According to PET-MAD-S 1.6 (machine-learned potential), yttrium scandium indium phosphide (YSc2InP4) [I4/mmm] has a GH of 48.23 GPa, an E_VRH of 122.9 GPa, a c11 of 199.7 GPa, a c12 of 35.50 GPa, a c13 of 42.30 GPa and a c33 of 178.7 GPa.

According to PET-OMat-S (machine-learned potential), Lu3NTe3 [P-62m] has a GH of 15.99 GPa, an E_VRH of 42.78 GPa, a c11 of 78.40 GPa, a c12 of 24.28 GPa, a c13 of 21.12 GPa and a c33 of 109.3 GPa.

When unstrained ZrN (fcc, Fm-3m) is measured, the Young's modulus is 510 GPa. When unstrained ZrN (rock salt, Fm-3m) is measured, the shear modulus is 153 GPa (average shear modulus). At the PET-OMAD-S (machine-learned potential) level, ZrN [Fm-3m] (on the lattice of TiN) shows a GH of 251.1 GPa, an E_VRH of 667.9 GPa, a c11 of 1482 GPa, a c12 of 242.0 GPa, a c44 of 122.6 GPa and a Poisson's ratio (Voigt–Reuss–Hill average) of 0.330.

According to SevenNet-0 (machine-learned potential), SnGe2SiO8 [C2] has a GH of 20.16 GPa, an E_VRH of 42.44 GPa, a Poisson's ratio (Voigt–Reuss–Hill average) of 0.052, an isotropic aggregate VP of 3.473 km/s, a transverse wave speed cT in a polycrystalline solid of 2.387 km/s and a θD from the mean sound velocity of 304.4 K.

At the SevenNet-0 (machine-learned potential) level, intermetallic Fe4CoNi3 [I4/mmm] shows a GH of 50.59 GPa, an E_VRH of 135.9 GPa, a c11 of 239.0 GPa, a c12 of 68.77 GPa, a c13 of 126.2 GPa and a c33 of 182.9 GPa.

At the MACE-MPA-0 (machine-learned potential) level, sodium niobium osmium oxide (Na2NbOsO6) [R-3] shows a GH of 51.88 GPa, an E_VRH of 138.1 GPa, a c11 of 224.9 GPa, a c12 of 89.66 GPa, a c13 of 101.5 GPa and a c33 of 189.4 GPa.

At the r2SCAN meta-GGA level, ScCu2InO4 [P-3m1] shows a GH of 44.30 GPa, an E_VRH of 120.6 GPa, a c11 of 206.1 GPa, a c12 of 77.28 GPa and a c13 of 108.3 GPa.

At the EAM (force field) level, intermetallic FeCoNi2 [R-3m] shows a GH of 62.62 GPa, an E_VRH of 166.1 GPa, a c11 of 283.6 GPa, a c12 of 115.3 GPa, a c13 of 83.49 GPa and a c33 of 305.0 GPa.

According to PET-OMAD-S+D3(BJ) (machine-learned potential), BiI3 (bismuth triiodide) [P-31m] has a GH of 8.36 GPa, an E_VRH of 21.57 GPa, a c11 of 30.65 GPa, a c12 of 10.54 GPa, a c13 of 11.16 GPa and a c33 of 26.64 GPa.

At the SevenNet-0 (machine-learned potential) level, InLiO [P4/mmm] shows a GH of 28.71 GPa, an E_VRH of 74.51 GPa, a c11 of 127.4 GPa, a c12 of 33.14 GPa, a c13 of 1.80 GPa and a c33 of 233.5 GPa.

According to PET-OMat-S (machine-learned potential), lanthanum bismuth sulfide (LaBiS3) [P3m1] has a GH of 13.20 GPa, an E_VRH of 36.47 GPa, a c11 of 73.07 GPa, a c12 of 47.61 GPa, a c13 of 40.87 GPa and a c33 of 60.49 GPa.

According to PET-OMat-S (machine-learned potential), NaAuCl2 [P4/mmm] has a GH of 4.73 GPa, an E_VRH of 13.60 GPa, a c11 of 42.10 GPa, a c12 of 27.32 GPa, a c13 of 34.08 GPa and a c33 of 56.02 GPa.

According to PET-OMat-S (machine-learned potential), HfNbSi4 [F222] has a GH of 106.3 GPa and an E_VRH of 257.9 GPa.

According to PET-OMat-S (machine-learned potential), MoRuSiGe [Pmm2] has a GH of 61.00 GPa, an E_VRH of 166.1 GPa, a Poisson's ratio (Voigt–Reuss–Hill average) of 0.362, an isotropic aggregate VP of 5.655 km/s, a transverse wave speed cT in a polycrystalline solid of 2.633 km/s and a θD from the mean sound velocity of 365.9 K.

Measurements on Mo (Im-3m) find a shear modulus of 122 GPa (bcc), a Young's modulus of 325 GPa (293 K), a C11 of 455 GPa (single crystal), a C12 of 176 GPa (bcc, single crystal, 298 K), a C44 of 109.2 GPa (single crystal, 273 K) and a Poisson's ratio of 0.3. At the PET-OMAD-S (machine-learned potential) level, Mo (molybdenum) shows a GH of 92.32 GPa, an E_VRH of 247.5 GPa, a c11 of 425.0 GPa, a c12 of 175.3 GPa, a c44 of 75.31 GPa and a Poisson's ratio (Voigt–Reuss–Hill average) of 0.341.

According to r²SCAN+D3(BJ), SnGeS2Se2 [Pm] has a GH of 22.16 GPa, an E_VRH of 55.24 GPa and a Poisson's ratio (Voigt–Reuss–Hill average) of 0.246.

Experimentally, PbS (Fm-3m) has a shear modulus of 27.9 GPa (isotropic average of measured elastic constants), a Young's modulus of 68.95 GPa (polycrystal, resonant ultrasound spectroscopy), a C11 of 127 GPa (galena, single crystal, 298 K), a C12 of 29.8 GPa (300 K) and a C44 of 24.8 GPa (300 K). According to r²SCAN+rVV10, galena (lead(II) sulfide) [Fm-3m] has a GH of 34.21 GPa, an E_VRH of 86.95 GPa, a c11 of 155.6 GPa, a c12 of 17.09 GPa and a c44 of 20.43 GPa.

According to PET-OMat-S (machine-learned potential), Mg2FeRhNi4C2 [I4/mmm] has a GH of 81.82 GPa, an E_VRH of 212.7 GPa, a c11 of 259.0 GPa, a c12 of 157.0 GPa, a c13 of 96.79 GPa and a c33 of 379.9 GPa.

At the PET-OMat-S (machine-learned potential) level, intermetallic FeCo2Ni [P2/m] shows a GH of 84.10 GPa, an E_VRH of 215.3 GPa, a Poisson's ratio (Voigt–Reuss–Hill average) of 0.280, an isotropic aggregate VP of 5.608 km/s, a transverse wave speed cT in a polycrystalline solid of 3.100 km/s and a θD from the mean sound velocity of 462.0 K.

Experimentally, SnS (Pnma) has a shear modulus of 14.5 GPa (ultrasonic pulse echo), a Young's modulus of 39.6 GPa (ultrasonic pulse echo) and a Poisson's ratio of 0.37 (ultrasonic pulse echo). At the DFT-LDA level, NaCl-type tin monosulfide shows a GH of 34.31 GPa, an E_VRH of 87.83 GPa, a c11 of 167.3 GPa, a c12 of 16.14 GPa, a c44 of 18.93 GPa and a Poisson's ratio (Voigt–Reuss–Hill average) of 0.280.

At the PET-OMat-S (machine-learned potential) level, intermetallic Au4Al5In3 [P-42m] shows a GH of 24.17 GPa, an E_VRH of 65.95 GPa, a c11 of 107.8 GPa, a c12 of 70.90 GPa, a c13 of 66.95 GPa and a c33 of 105.0 GPa.

According to PET-OMAD-S+D3(BJ) (machine-learned potential), indium gallium aluminum phosphide (InGaAlP3) [Cm] has a GH of 36.91 GPa, an E_VRH of 96.05 GPa, a Poisson's ratio (Voigt–Reuss–Hill average) of 0.301, an empirically estimated Vickers hardness of 5.573 GPa, an isotropic aggregate VP of 5.721 km/s and a transverse wave speed cT in a polycrystalline solid of 3.052 km/s.

According to PET-OMAD-S (machine-learned potential), zinc-blende SiGe [F-43m] has a GH of 46.31 GPa, an E_VRH of 115.6 GPa, a c11 of 120.8 GPa, a c12 of 54.43 GPa, a c44 of 57.91 GPa and a Poisson's ratio (Voigt–Reuss–Hill average) of 0.248.

At the Stillinger-Weber (force field) level, Cd4Zn4S7Se [P3m1] shows a GH of 38.64 GPa, an E_VRH of 98.96 GPa, a c11 of 131.1 GPa, a c12 of 48.89 GPa, a c13 of 45.53 GPa and a c33 of 134.8 GPa.

According to PET-OMAD-S (machine-learned potential), niobium gallium carbide (NbGaC2) [P-3m1] has a GH of 63.17 GPa, an E_VRH of 169.0 GPa, a c11 of 291.6 GPa, a c12 of 183.7 GPa, a c13 of 111.8 GPa and a c33 of 212.7 GPa.

At the Stillinger-Weber (force field) level, Hg5Se4Te [I-4m2] shows a GH of 17.22 GPa, an E_VRH of 46.23 GPa, a c11 of 72.14 GPa, a c12 of 32.73 GPa, a c13 of 40.82 GPa and a c33 of 67.14 GPa.

At the r2SCAN meta-GGA level, YScN2 [P4/mmm] shows a GH of 142.8 GPa, an E_VRH of 341.0 GPa, a c11 of 376.8 GPa, a c12 of 83.89 GPa and a c13 of 95.11 GPa.

According to PET-MAD-S 1.6 (machine-learned potential), Al3As2Sb [I-4m2] has a GH of 35.22 GPa, an E_VRH of 88.64 GPa, a c11 of 113.1 GPa, a c12 of 24.41 GPa, a c13 of 45.53 GPa and a c33 of 93.23 GPa.

According to CHGNet 0.3.0 (machine-learned potential), GeSi2 [P3m1] (on the lattice of SnSi2) has a GH of 17.66 GPa, an E_VRH of 48.55 GPa, a c11 of 101.4 GPa, a c12 of 54.06 GPa, a c13 of 50.87 GPa and a c33 of 74.87 GPa.

According to MACE-MPA-0 (machine-learned potential), intermetallic RhCuAl [P3m1] has a GH of 55.06 GPa, an E_VRH of 145.7 GPa, a c11 of 208.4 GPa, a c12 of 90.06 GPa, a c13 of 94.77 GPa and a c33 of 265.5 GPa.

According to SevenNet-l3i5 (machine-learned potential), Pt2Ni2GeSi [Cm] (remark: doubtful: it relaxed to a cell whose proportions differ from the given one's by over 8%) has a GH of 29.68 GPa, an E_VRH of 83.92 GPa, a Poisson's ratio (Voigt–Reuss–Hill average) of 0.414, an isotropic aggregate VP of 4.206 km/s, a transverse wave speed cT in a polycrystalline solid of 1.614 km/s and a θD from the mean sound velocity of 222.1 K.

According to PET-OMat-S (machine-learned potential), NiCuAl [F-43m] has a GH of 11.24 GPa, an E_VRH of 32.64 GPa, a c11 of 128.7 GPa, a c12 of 107.3 GPa and a c44 of 11.63 GPa.